[r²SCAN] scheelite yttrium niobate: crystal density = 5.50 g/cc, decomposition energy (negative if stable) = -110 meV per atom, cohesion energy = 7.11 eV atom⁻¹ [measured: density 5.7 g/cm³ (fergusonite, tetragonal, natural mineral)]
[GGA-PBEsol] Rb₂PtC₂ (P-3m1, trigonal): PBEsol percentage of the other modes' thermal expansion cancelled at room temperature by phonons that stiffen on expansion = 0.0 %
[r2SCAN+U] BaLaFe₃O₇ (Cmm2, orthorhombic): maximum local moment m_max = 3.74 μ_B, magnetisation μ_0M = 0.00 T, energy by which FM order is favored over the best competing order = -174 meV per magnetic atom
[r²SCAN] SrRu₂O₆ (Pmn2₁, orthorhombic): net magnetic moment μ = 0.00 μB per atom
[r²SCAN] La2MgReO6 (P21/c): average volume per atom = 12.6 Å³/atom
[GGA-PBE] silver iodide (F-43m, cubic): formation energy from the elements = -0.27 eV atom⁻¹ [measured: formation enthalpy -14.91 kcal/mol, or -0.3233 eV/atom (zinc blende (γ))]
[GGA-PBE] double perovskite strontium magnesium molybdate (I4/m, tetragonal): average volume per atom = 12.6 Å³/atom [measured: Sr2MgMoO6 (P-1): volume 12.27 Å³/atom (diffraction)]
[r²SCAN] CuMnVO₄ (Imma, orthorhombic): calculated lowest direct bandgap = 1.07 eV